Crystal & Space group & System & Method & Result & experiment \\
\hline
iridium platinum silicide (IrPt$_{3}$Si$_{4}$) & Pm, no. 6 & -1% [001] uniaxial strain & GGA-PBE & cell volume per atom 15 Å³ per atom & - \\
1T-TiSe2 & P-3m1 & - & optB88-vdW & DOS within ~0.2 eV of E$_{F}$ 0.258 states/eV per atom; Fermi velocity averaged over the Fermi surface 3.248 10⁵ m/s & - \\
PbSi$_{2}$N$_{4}$ & I-42d, no. 122 & - & GFN1-xTB (tight binding) & modulus of rigidity (Hill average) 64.65 GPa; VRH-averaged elastic modulus E 167.3 GPa; C11 201.1 GPa; C12 101.1 GPa; C13 104.2 GPa & - \\
TiSiC2 & P63mc & +1.5% biaxial strain in the (0001) plane & GGA-PBE & ε$_{⊥}$ (normal to the (0001) plane) -1.417 % & - \\
hexagonal Na$_{3}$Sb & P6$_{3}$/mmc, no. 194 & lattice fixed to that of Na$_{3}$Bi & GGA-PBE & calculated E$_{g}$ 0.3 eV & unstrained Na3Sb (α, P63/mmc): band gap 1.1 eV \\
yttrium magnesium zinc selenide (Y$_{4}$MgZnSe$_{8}$) & F-43m, no. 216 & at 0.5 GPa & GGA-PBE & directional harmonic mean hole mass ⟨1/m$_{h}$*⟩⁻¹ 0.408 m_0 & - \\
w-BN & P6$_{3}$mc, no. 186 & -3% (10-10) biaxial strain & HSE06@PBE & calculated E$_{g}$ 6.4 eV & unstrained BN (hexagonal, P63/mmc): band gap 5.9 eV \\
hafnium oxide (HfO$_{2}$) & Pca2$_{1}$, no. 29 & - & rev-vdW-DF2 & cell volume per atom 11 Å³ per atom & HfO2 (P21/c): volume 11.53 Å³/atom (diffraction) \\